DFT results

According to Boltzmann equation in r²SCAN, RbSnBi (Pnma) (temperature: 300) has a mean relative spectral width of the phonon modes at 300 K from Boltzmann transport theory at the r²SCAN level of 8.40 %.
According to r²SCAN+rVV10, Ge10Se3 (Im-3) has a computed bandgap of 0.5 eV.
According to r²SCANh, Hg5Zn7S12 (C2) has a net magnetic moment μ of 0.0 μB per atom.
At the AMSET without the carriers' screening of phonons (r²SCAN's bands fitted to HSE06's, with spin-orbit coupling) level, NaAgIn2Se4 (P2/c) shows a POP share of the total hole scattering rate at 600 K (pure crystal) of 95 %, a thermoelectric power factor (PF) anisotropy ratio, best/worst axis, with hole doping optimized for the best axis (AMSET, T = 600 K) of 1.7, a peak thermoelectric power factor (PF) for holes along the most favorable axis calculated with AMSET at 600 K of 20.1 μW/(cm K²), an AMSET electrical conductivity at 600 K for a hole concentration of 10¹⁹ cm⁻³ of 16 S/cm and a hole mobility at p = 10¹⁹ cm⁻³ and 600 K (AMSET) of 10 cm² V⁻¹ s⁻¹.
According to hybrid DFT (HSE06), BeGeN2 (Pmc21) has a computed bandgap of 4.8 eV.
According to DD-RSH-CAM with spin-orbit coupling, zinc carbodiimide (I-42d) has a computed bandgap of 6.3 eV. As measured, it has a band gap of 4.32 eV (indirect gap).
At the r²SCAN+DMFT at 600 K with a fixed double counting level, FeCoGe4 (Cmmm) shows a relative change in ρ at one-tenth of the assumed scattering rate of 62 %.
According to r²SCAN, of the electrons alone, at long wavelengths, Ac2MgO4 (I4/mmm) has a birefringence of 0.046 and a refractive index n of 2.065.
According to r²SCAN+D4, diantimony trisulfide (R-3m) has a mean atomic volume of 25 A^3/atom. When Sb2S3 (Pnma) is measured, the volume is 24.36 Å³/atom (diffraction).
At the DFT (r2SCAN) level, YSi3O (P-3m1) (temperature: 300) shows a mean κ_lat at 300 K with no phonon–isotope scattering (r2SCAN phonon BTE) of 17.76 W/(m K), a τ_4ph⁻¹/τ_tot⁻¹ for heat-carrying modes (r2SCAN-BTE, T = 300 K) of 5.0 % and a phonon mean free path at 50% cumulative lattice thermal conductivity at 300 K (BTE, r2SCAN) of 39.6 nm.
At the r²SCAN+rVV10 level, Sc6O4Se5 (C2/m) (temperature: 300) shows a phonon thermal conductivity κ_ph in the direction where it is highest, from the Boltzmann equation with r2SCAN at 300 K of 6.44 W/(m K), a mean κ_lat at 300 K with no phonon–isotope scattering (r2SCAN phonon BTE) of 4.18 W/(m K), a τ_4ph⁻¹/τ_tot⁻¹ for heat-carrying modes (r2SCAN-BTE, T = 300 K) of 5.3 %, a phonon mean free path at 50% cumulative lattice thermal conductivity at 300 K (BTE, r2SCAN) of 19.0 nm, a r2SCAN phonon thermal conductivity in the a direction at 300 K from Boltzmann transport theory of 2.70 W/(m K) and a lattice thermal cond. κ_latt ∥ b (T = 300 K, r2SCAN, Boltzmann eq.) of 6.44 W/(m K).
At the HSE06 with spin-orbit coupling level, Ca6BiS2ClF10 (I4mm) shows a HSE06 spin-splitting energy ΔE at the CBM of 17 meV, a linear spin-splitting coefficient at the conduction band minimum (HSE06) of 1.08 eV Å, a Rashba-like share of the spin pattern at the bottom of the conduction band (HSE06 hybrid functional) of 5 %, a proportion of conduction band edge spin polarization along one axis, HSE06 hybrid functional of 71 %, a HSE06-calculated overall uniaxial share of spin polarisation at the conduction band edge of 50 % and a HSE06 VBM valley splitting of 0.000 meV.
At the r²SCAN+rVV10 level, the (1 1 4) surface of CsAu2Cd2 (I4/mmm) shows a γ_surf of 0.5 J m-2.
According to r²SCAN+U, pseudobrookite magnesium dititanate (treated as non-magnetic) has an E_form of -3.3 eV atom⁻¹. When MgTi2O5 (Cmcm) is measured, the formation enthalpy is -2509 kJ/mol (298 K, NIST-JANAF thermochemical tables).
At the DFT (r2SCAN) level, Al2SnO5 (Pbam) (temperature: 300, grain: 20) shows a phonon thermal conductivity κ_ph in the direction where it is highest, from the Boltzmann equation with r2SCAN at 300 K of 32.92 W/(m K), a mean κ_lat at 300 K with no phonon–isotope scattering (r2SCAN phonon BTE) of 20.15 W/(m K), a τ_4ph⁻¹/τ_tot⁻¹ for heat-carrying modes (r2SCAN-BTE, T = 300 K) of 18.0 %, a phonon mean free path at 50% cumulative lattice thermal conductivity at 300 K (BTE, r2SCAN) of 73.4 nm, a r2SCAN phonon thermal conductivity in the a direction at 300 K from Boltzmann transport theory of 12.81 W/(m K) and a lattice thermal cond. κ_latt ∥ b (T = 300 K, r2SCAN, Boltzmann eq.) of 13.98 W/(m K).
According to DFT (r2SCAN), NiPt2In6 (I4/mmm) has an E_p,mid/E_p,max of the three principal plasma energies of 1, a solar absorptivity of a planar surface of 27 %, a luminous transmittance in daylight (10 nm film) of 38 %, a plasmonic FOM (−Re ε/Im ε) at 633 nm of 0.79, a reflectance R at λ = 633 nm of 63 % and a reflectance difference between polarizations at 633 nm of 1 points.
According to DFT (r2SCAN), Li3CaSbO5 (P-1) has an E_form of -2.2 eV atom⁻¹.
According to an independent-particle absorption spectrum (r²SCAN, shifted to HSE06's gap), In5Ta5O4(CN2)F20 (P4/nmm) (gap: HSE06, wavelength: 589, thickness: 500) has a computed absorption onset offset E_onset − E_g of 0.02 eV, a refractive index at 589 nm of 1.77 and a birefringence at a wavelength of 589 nm of 0.370.
According to r²SCAN, with independent particles, Ta3WNi4B4 (Pmn21) has a film extinction coefficient at 193 nm of 2.16, a film refractive index at 193 nm of 2.15 and a film thickness required to reach an optical density of 3 at 193 nm of 48 nm.
According to HSEsol, TcAlSi (P4/nmm) has a computed bandgap of 1.4 eV.
According to r²SCAN+rVV10, LiIn3Ta2O6 (P63/mcm) has a transparency bandwidth above the lowest plasmon energy of 0.94 eV, an energy width of the hyperbolic regime of 2.81 eV, a C* of 1, a L* of 85, a redness (a*) of -1 and a b* of 0.0.
At the r²SCAN+rVV10 level, K2Cd2W2Te4Br3Cl3 (R3) shows a net magnetic moment μ of 0.0 μB per atom.
At the r²SCAN+U level, Ni9O14 (P-1) shows a maximum atomic magnetic moment μ_max of 1.67 Bohr magnetons, a saturation magnetization of 0.00 T and a ferromagnetic stabilization energy relative to the lowest competing magnetic order of -86 meV per magnetic atom.
According to r²SCAN+rVV10, Li2H (Pbcn) has a shear elastic modulus of 9 GPa and a Young's modulus of 22 GPa.